monoclinic TiSi3O8 (space group P2/m); r2SCAN (remark: doubtful); effective mass of electrons: 1.20 mₑ
tetragonal Mg2CuInSe4 (space group I-4), at a pressure of 6 GPa; GLLB-SC; effective mass of electrons: 0.19 mₑ
hexagonal Ag12Al5In (space group P-62m); PBEsol; formation energy from the elements: -0.10 eV per atom
rhombohedral W4Cr3 (space group R-3m); HSE06; calculated band-gap energy: 0.00 eV
triclinic C19H15NO6S4 (space group P-1), at a pressure of 0.5 GPa; optB86b-vdW; volume: 10.3 Å^3/atom; vs expt.: C19H15NO6S4 (P-1) at ambient pressure: volume 11.40 Å³/atom (300 K, diffraction)
tetragonal FeRhAl2 (space group P4/mmm); r2SCAN; density of states N(E) averaged over approximately EF ± 0.2 eV: 0.598 states/eV per atom; average Fermi velocity: 3.512 10⁵ m/s; spin polarisation of the electronic states near the Fermi level: -60.85 %; GH: 105.9 GPa; Young's modulus (Voigt–Reuss–Hill average): 270.0 GPa; single-crystal elastic constant C11: 284.3 GPa
Ti4RuAlC2 (space group P-6m2); MS1; density of states N(E) averaged over approximately EF ± 0.2 eV: 0.616 states/eV per atom
NpZn3 (space group Pm-3m); r2SCAN (remark: not the ground state); volume: 19.4 Å^3/atom